DFT results

ZrTaNb5N7 (Cm) | DFT-PBEsol | density ρ 9.249 g cm⁻³ | mean NN distance 2.164 Å | cell parameter a 13.56 Å | unit-cell edge length b 3.106 Å | c 7.690 Å | angle β between the conventional lattice vectors a and c 112.2 deg
monoclinic Se (selenium) (C2/m) | PBE+D3(BJ) | density ρ 5.943 g cm⁻³ | mean NN distance 2.666 Å | cell parameter a 6.744 Å | unit-cell edge length b 3.796 Å | c 5.174 Å | angle β between the conventional lattice vectors a and c 91.27 deg [measured: Se (phase not stated): density = 4.82 g/cm³ (given as specific gravity)]
TiPtSi (Pnma) | DFT-PBEsol | density ρ 10.32 g cm⁻³ | mean NN distance 2.463 Å | cell parameter a 6.301 Å | unit-cell edge length b 3.780 Å | c 7.327 Å | average Pt-site bond length (4 nearest neighbors) 2.430 Å [measured: a = 6.336, b = 3.802, c = 7.337 Å (powder XRD, on the paper's own axes)]
orthorhombic Pb₂SrBaO₆ (Pmma), Pmma ordered phase, 67% dissimilar pairs | DFT-r2SCAN | density ρ 7.931 g cm⁻³ | mean NN distance 2.255 Å | cell parameter a 8.461 Å | unit-cell edge length b 5.997 Å | c 6.069 Å
monoclinic GePb₂C₃ (C2/m) | DFT-PBEsol | density ρ 8.517 g cm⁻³ | mean NN distance 1.889 Å | cell parameter a 17.98 Å | unit-cell edge length b 2.771 Å | c 8.187 Å | angle β between the conventional lattice vectors a and c 90.63 deg
monoclinic PtNiFe₂B₄ (Pm) | DFT-PBEsol | density ρ 10.10 g cm⁻³ | mean NN distance 1.971 Å | cell parameter a 3.972 Å | unit-cell edge length b 3.111 Å | c 5.439 Å | angle β between the conventional lattice vectors a and c 91.01 deg
rhombohedral OsMgP₂ (R3m) | DFT-PBE | density ρ 5.478 g cm⁻³ | mean NN distance 2.323 Å | cell parameter a 3.845 Å | c 19.64 Å | average Os-site bond length (4 nearest neighbors) 2.266 Å
hexagonal Sb (antimony) (P6₃/mmc) | DFT-PBEsol | density ρ 7.723 g cm⁻³ | mean NN distance 3.267 Å | cell parameter a 3.403 Å | c 5.221 Å | minimum pair distance r_min around Sb sites 3.267 Å [measured: a = 3.33, c = 5.23 Å (diffraction); Sb (R-3m): density = 6.691 g/cm³ (at STP)]
cubic NbRuBa₂O₆ (Fm3̄m) | DFT-PBE | density ρ 6.943 g cm⁻³ | mean NN distance 2.190 Å | cell parameter a 8.144 Å | average Ba-site bond length (12 nearest neighbors) 2.879 Å
cubic TiZrSn₂O₆ (Fm3̄m) | DFT-r2SCAN | density ρ 5.990 g cm⁻³ | mean NN distance 2.145 Å | cell parameter a 8.062 Å | average Sn-site bond length (12 nearest neighbors) 2.851 Å
rock salt calcium oxide | DFT-PBE | density ρ 3.287 g cm⁻³ | mean NN distance 2.420 Å | cell parameter a 4.839 Å | average Ca-site bond length (6 nearest neighbors) 2.420 Å [measured: density = 3.3 g/cm³ (cubic, 293 K), a = 4.811 Å (cubic)]
tetragonal MgGeSi₂As₄ (I4̄) | DFT-PBE | density ρ 3.867 g cm⁻³ | mean NN distance 2.462 Å | cell parameter a 6.133 Å | c 10.34 Å | average As-site bond length (2 nearest neighbors) 2.395 Å
orthorhombic Cd₄SSe₃ (Pmm2), at p = 2 GPa | rev-vdW-DF2 | density ρ 6.827 g cm⁻³ | mean NN distance 2.754 Å | average Cd-site bond length (3 nearest neighbors) 2.777 Å
monoclinic NiMnSb₆ (C2/m) | DFT-PBEsol | density ρ 7.456 g cm⁻³ | mean NN distance 2.532 Å | cell parameter a 12.79 Å | unit-cell edge length b 9.117 Å | c 9.071 Å | angle β between the conventional lattice vectors a and c 134.7 deg
rhombohedral Hf₅C₂N₃ (R3̄m) | DFT-r2SCAN | density ρ 13.39 g cm⁻³ | mean NN distance 2.265 Å | cell parameter a 3.229 Å | c 39.49 Å | average Hf-site bond length (6 nearest neighbors) 2.282 Å
WNbS2Te2 (P-6m2) | PBE+D3(BJ) | density ρ 7.905 g cm⁻³ | mean NN distance 2.597 Å | cell parameter a 3.380 Å | c 12.65 Å | average Nb-site bond length (6 nearest neighbors) 2.483 Å
orthorhombic barium fluoride | DFT-PBEsol | density ρ 5.561 g cm⁻³ | mean NN distance 2.606 Å | unit-cell edge length b 4.013 Å | average Ba-site bond length (7 nearest neighbors) 2.648 Å [measured: density = 5.409 g/cm³ (orthorhombic)]
trigonal ZnMg₂O₃ (P3m1), P3m1 ordered phase, 33% dissimilar pairs | DFT-r2SCAN | density ρ 3.800 g cm⁻³ | mean NN distance 1.971 Å | cell parameter a 3.268 Å | c 15.31 Å
hexagonal OsNa₂S₄ (P6̄2m) | DFT-PBE | density ρ 4.195 g cm⁻³ | mean NN distance 2.506 Å | cell parameter a 11.80 Å | c 3.590 Å | average distance from the S site to its first coordination shell 2.370 Å
CdMgS2 (P3m1) | DFT-PBEsol | density ρ 3.519 g cm⁻³ | mean NN distance 2.470 Å | cell parameter a 4.078 Å | c 6.581 Å | average Mg-site bond length (4 nearest neighbors) 2.459 Å
monoclinic IrMoGe₂ (P2₁) | DFT-r2SCAN | density ρ 11.84 g cm⁻³ | mean NN distance 2.474 Å | cell parameter a 4.934 Å | unit-cell edge length b 4.841 Å | c 5.090 Å | angle β between the conventional lattice vectors a and c 90.05 deg
tetragonal Co₃Ru₃MoTa (P4mm) | DFT-r2SCAN | density ρ 12.13 g cm⁻³ | mean NN distance 2.585 Å | cell parameter a 3.735 Å | c 7.427 Å | average Mo-site bond length (12 nearest neighbors) 2.641 Å
trigonal Sn₆NiCo₂ (P3̄m1) | DFT-PBE | density ρ 8.112 g cm⁻³ | mean NN distance 2.674 Å | cell parameter a 4.423 Å | c 10.74 Å | average distance from the Sn site to its first coordination shell 2.839 Å
tetragonal Ni₂NH (P4̄m2) | DFT-PBEsol | density ρ 6.822 g cm⁻³ | mean NN distance 1.728 Å | cell parameter a 2.622 Å | c 4.687 Å | average H-site bond length (4 nearest neighbors) 1.696 Å
tetragonal CdP₂ (cadmium diphosphide) (I4₁22) | DFT-r2SCAN | density ρ 4.304 g cm⁻³ | mean NN distance 2.344 Å | cell parameter a 7.750 Å | c 4.481 Å | average P-site bond length (4 nearest neighbors) 2.417 Å [measured: a = 7.683, c = 4.46 Å (X-ray diffraction); CdP2 (α, Pna21): density = 4.19 g/cm³ (single crystal, directly measured density)]
monoclinic Nb₂S₅ (P2/m), at p = 4 GPa | DFT-PBEsol | density ρ 3.675 g cm⁻³ | mean NN distance 2.261 Å | minimum pair distance r_min around Nb sites 2.302 Å
tetragonal Mn₂LaGe₂ (I4/mmm), (100)-layered antiferromagnetic order | DFT-PBEsol | density ρ 7.266 g cm⁻³ | mean NN distance 2.597 Å
hexagonal Ir₆GeSi₂ (P6̄) | DFT-r2SCAN | density ρ 16.51 g cm⁻³ | mean NN distance 2.407 Å | cell parameter a 6.299 Å | c 3.754 Å | average distance from the Ir site to its first coordination shell 2.689 Å
GaAlN2 (Cm) | DFT-PBEsol | density ρ 4.745 g cm⁻³ | mean NN distance 1.905 Å | cell parameter a 11.55 Å | unit-cell edge length b 3.147 Å | c 7.457 Å | angle β between the conventional lattice vectors a and c 105.0 deg
SrPd2As2 (P4/nmm) | DFT-PBE | density ρ 7.304 g cm⁻³ | mean NN distance 2.719 Å | cell parameter a 4.486 Å | c 10.17 Å | average distance from the Pd site to its first coordination shell 2.577 Å
hexagonal Mo₂SSe₃ (P6̄m2) | PBE+D3(BJ) | density ρ 6.682 g cm⁻³ | mean NN distance 2.486 Å | cell parameter a 3.244 Å | c 25.13 Å | average Mo-site bond length (6 nearest neighbors) 2.496 Å
W6ZnSiS6 (P-6) | DFT-PBE | density ρ 9.255 g cm⁻³ | mean NN distance 2.512 Å | cell parameter a 7.954 Å | c 4.548 Å | average S-site bond length (6 nearest neighbors) 2.653 Å